DFT results

[mBEEF] gallium aluminum arsenide (GaAl3As4) [P3m1], Sn_Ga defect (site 2 of 2), 25% Sn doping (remark: doubtful: the moment doesn't fit the electron count, so bands are partly filled on this k-mesh): theoretical widest gap in the density of states around EF = 0.353 eV, theoretical energy of the lowest unoccupied state relative to the highest occupied state = 0.000 eV [experimental value: undoped Ga0.25Al0.75As (alloy, F-43m): band gap = 2.0 eV (300 K, indirect, Schottky barrier photoresponse)]
[HSE] hafnium tin oxide (HfSn3O8) [Cm], neutral V_O defect (site 8 of 8), 36 atoms/cell: theoretical widest gap in the density of states around EF = 2.051 eV, theoretical energy of the lowest unoccupied state relative to the highest occupied state = 2.051 eV
[HSEsol] barium lanthanum zinc oxide (BaLa2ZnO5) [I4/mcm]: theoretical widest gap in the density of states around EF = 4.577 eV, theoretical energy of the lowest unoccupied state relative to the highest occupied state = 4.577 eV [experimental value: optical gap = 4.7 eV (roughly, from a Tauc plot for an indirect gap, at an unstated temperature, by diffuse reflectance, on a powder)]
[HSE] La3LuO6 [Pm], N substituting for O (site 1 of 6), 1 in 18: theoretical widest gap in the density of states around EF = 2.299 eV, theoretical energy of the lowest unoccupied state relative to the highest occupied state = 2.299 eV, total magnetic moment per cell = 1 μ_B, largest on-site spin moment = 0.734 μ_B
[vdW-DF-cx] Ag2S3Te [Cc], Cd_Ag defect (site 1 of 2), substitution level 1/12: theoretical widest gap in the density of states around EF = 0.599 eV, theoretical energy of the lowest unoccupied state relative to the highest occupied state = 0.000 eV
[r²SCAN] tetragonal strontium hafnate [I4/mcm], Na_Hf defect, substitution level 1/6 (remark: doubtful: the moment doesn't fit the electron count, so bands are partly filled on this k-mesh): theoretical widest gap in the density of states around EF = 3.000 eV, theoretical energy of the lowest unoccupied state relative to the highest occupied state = 0.000 eV [experimental value: undoped SrHfO3 (cubic perovskite, Pm-3m): band gap = 6.1 eV]
[r2SCAN0] yttrium scandium indium nitride (Y2Sc3In3N8) [C2/m], Ge_N defect (site 3 of 5), substitution level 1/16 (remark: doubtful): theoretical widest gap in the density of states around EF = 1.614 eV, theoretical energy of the lowest unoccupied state relative to the highest occupied state = 1.614 eV
[HSE] YVO4 [I41/amd], Cd substituting for V, 1 in 6: theoretical widest gap in the density of states around EF = 2.274 eV, theoretical energy of the lowest unoccupied state relative to the highest occupied state = 1.507 eV, total magnetic moment per cell = 3 μ_B, largest on-site spin moment = 0.615 μ_B [experimental value: undoped YVO4 (I41/amd): optical gap = 3.7 eV (powder, 295 K, inflection point of the photoluminescence excitation edge)]
[rMS-RPBEl] As3Ga7N2P2 [P1]: theoretical widest gap in the density of states around EF = 0.463 eV, theoretical energy of the lowest unoccupied state relative to the highest occupied state = 0.463 eV
[DD-r2SCANH] strontium oxychloride (Sr4OCl6) [P63mc], neutral He_i defect, 44 atoms/cell: theoretical widest gap in the density of states around EF = 7.992 eV, theoretical energy of the lowest unoccupied state relative to the highest occupied state = 7.992 eV
[HSE] BCuHg2Se4 [I-4], Cd_Cu defect, substitution level 1/5: theoretical widest gap in the density of states around EF = 0.635 eV, theoretical energy of the lowest unoccupied state relative to the highest occupied state = 0.000 eV
[DD-r2SCANH] MnO6SrTe [P312]: theoretical widest gap in the density of states around EF = 4.786 eV, theoretical energy of the lowest unoccupied state relative to the highest occupied state = 4.786 eV, largest on-site spin moment = 2.801 μ_B